At the G₀W₀@r2SCAN level, Mg5Te4S [I-4m2] (start: r²SCAN) shows a least direct gap by G0W0 from r2SCAN of 3.93 eV and an excess of the least direct gap over the band gap by G0W0 from r2SCAN of 0.00 eV.
According to G₀W₀@r2SCAN, cubic MgO2 (start: r²SCAN) has a least direct gap by G0W0 from r2SCAN of 8.29 eV and an excess of the least direct gap over the band gap by G0W0 from r2SCAN of 0.13 eV. Experimentally, MgO2 (Pa-3) has an optical gap of 4.41 eV (nanostructure, UV-Vis absorption).
At the G₀W₀@r2SCAN level, defect chalcopyrite Al2CdTe4 (start: r²SCAN) shows a least direct gap by G0W0 from r2SCAN of 3.08 eV and an excess of the least direct gap over the band gap by G0W0 from r2SCAN of 0.00 eV.
According to G₀W₀@r2SCAN, Al2MgO4 spinel (start: r²SCAN) has a least direct gap by G0W0 from r2SCAN of 8.80 eV and an excess of the least direct gap over the band gap by G0W0 from r2SCAN of 0.00 eV.
According to G₀W₀@r2SCAN, PtTeBr2 [P-1] (start: r²SCAN) has a least direct gap by G0W0 from r2SCAN of 1.55 eV and an excess of the least direct gap over the band gap by G0W0 from r2SCAN of 0.20 eV.
At the G₀W₀@r2SCAN level, ZnBeGe2As4 [I-4] (start: r²SCAN) shows a least direct gap by G0W0 from r2SCAN of 1.70 eV and an excess of the least direct gap over the band gap by G0W0 from r2SCAN of 0.24 eV.
According to G₀W₀@r2SCAN, GaCdSbS [R3m] (start: r²SCAN) has a least direct gap by G0W0 from r2SCAN of 0.98 eV and an excess of the least direct gap over the band gap by G0W0 from r2SCAN of 0.00 eV.
According to G₀W₀@r2SCAN, monoclinic wolframite NbScO4 (start: r²SCAN) has a least direct gap by G0W0 from r2SCAN of 5.52 eV and an excess of the least direct gap over the band gap by G0W0 from r2SCAN of 0.04 eV. When it is measured, the band gap is 4.8 eV (monoclinic wolframite-type, powder, UV-vis diffuse reflectance).
According to G₀W₀@r2SCAN, Ca2Ge [Pnma] (start: r²SCAN) has a least direct gap by G0W0 from r2SCAN of 0.92 eV and an excess of the least direct gap over the band gap by G0W0 from r2SCAN of 0.00 eV.
According to G₀W₀@r2SCAN, Tl4As2S5 [Cm] (start: r²SCAN) has a least direct gap by G0W0 from r2SCAN of 2.11 eV and an excess of the least direct gap over the band gap by G0W0 from r2SCAN of 0.29 eV.
At the G₀W₀@r2SCAN level, VSbO4 [Pbcn] (start: r²SCAN) shows a least direct gap by G0W0 from r2SCAN of 3.63 eV and an excess of the least direct gap over the band gap by G0W0 from r2SCAN of 0.00 eV.
According to G₀W₀@r2SCAN, ordered Cd0.75Zn0.25S [P-43m] (start: r²SCAN) has a least direct gap by G0W0 from r2SCAN of 2.65 eV and an excess of the least direct gap over the band gap by G0W0 from r2SCAN of 0.00 eV.
According to G₀W₀@r2SCAN, ErCsO2 [P63/mmc] (remark: 4f levels left out) has a least direct gap by G0W0 from r2SCAN of 5.22 eV and an excess of the least direct gap over the band gap by G0W0 from r2SCAN of 0.31 eV.
According to G₀W₀@r2SCAN, Li2SiS3 [Cmc21] (start: r²SCAN) has a least direct gap by G0W0 from r2SCAN of 5.35 eV and an excess of the least direct gap over the band gap by G0W0 from r2SCAN of 0.21 eV.
According to G₀W₀@r2SCAN, Al2Sr3N4 [Pnna] (start: r²SCAN) has a least direct gap by G0W0 from r2SCAN of 3.49 eV and an excess of the least direct gap over the band gap by G0W0 from r2SCAN of 0.07 eV.
At the G₀W₀@r2SCAN level, CdAg2SiS4 [I-42m] (start: r²SCAN) shows a least direct gap by G0W0 from r2SCAN of 2.37 eV and an excess of the least direct gap over the band gap by G0W0 from r2SCAN of 0.11 eV. Experiment gives CdAg2SiS4 (Pmn21) a band gap of 2.56 eV (powder, diffuse reflectance).
At the G₀W₀@r2SCAN level, Be2MgSe3 [Cmc21] (start: r²SCAN) shows a least direct gap by G0W0 from r2SCAN of 5.19 eV and an excess of the least direct gap over the band gap by G0W0 from r2SCAN of 0.00 eV.
According to G₀W₀@r2SCAN, ZrSnO4 [Cmmm] (start: r²SCAN) has a least direct gap by G0W0 from r2SCAN of 4.36 eV and an excess of the least direct gap over the band gap by G0W0 from r2SCAN of 0.00 eV.
At the G₀W₀@r2SCAN level, wurtzite MgSe [P63mc] (start: r²SCAN) shows a least direct gap by G0W0 from r2SCAN of 4.61 eV and an excess of the least direct gap over the band gap by G0W0 from r2SCAN of 0.00 eV. Measurements on MgSe (zinc blende, F-43m) find a band gap of 4.05 eV (300 K).
At the G₀W₀@r2SCAN level, La2PbBr2 [P-3m1] (start: r²SCAN) shows a least direct gap by G0W0 from r2SCAN of 0.85 eV and an excess of the least direct gap over the band gap by G0W0 from r2SCAN of 0.37 eV.
According to G₀W₀@r2SCAN, rock-salt CaO (start: r²SCAN) has a least direct gap by G0W0 from r2SCAN of 6.90 eV and an excess of the least direct gap over the band gap by G0W0 from r2SCAN of 0.45 eV. In the lab, it shows a smallest direct gap of 6.88 eV (NaCl structure, 2 K, at X).
According to G₀W₀@r2SCAN, LuYO4 [Cm] (start: r²SCAN) has a least direct gap by G0W0 from r2SCAN of 6.64 eV and an excess of the least direct gap over the band gap by G0W0 from r2SCAN of 0.28 eV.
At the G₀W₀@r2SCAN level, Y2O2Te [I4/mmm] (start: r²SCAN) shows a least direct gap by G0W0 from r2SCAN of 3.61 eV and an excess of the least direct gap over the band gap by G0W0 from r2SCAN of 1.34 eV.
According to G₀W₀@r2SCAN, LiGaS2 [Pna21] (start: r²SCAN) has a least direct gap by G0W0 from r2SCAN of 4.90 eV and an excess of the least direct gap over the band gap by G0W0 from r2SCAN of 0.00 eV. When it is measured, the optical gap is 4.02 eV (at 80 K, from a Tauc plot of absorption, on a single crystal).
At the G₀W₀@r2SCAN level, HfIn2S3 [P21/m] (start: r²SCAN) shows a least direct gap by G0W0 from r2SCAN of 1.13 eV and an excess of the least direct gap over the band gap by G0W0 from r2SCAN of 0.42 eV.
At the G₀W₀@r2SCAN level, Ag2ZnGeTe4 [I-4] (start: r²SCAN) shows a least direct gap by G0W0 from r2SCAN of 0.85 eV and an excess of the least direct gap over the band gap by G0W0 from r2SCAN of 0.00 eV.
At the G₀W₀@r2SCAN level, AuScS2 [R-3m] (start: r²SCAN) shows a least direct gap by G0W0 from r2SCAN of 3.46 eV and an excess of the least direct gap over the band gap by G0W0 from r2SCAN of 0.89 eV.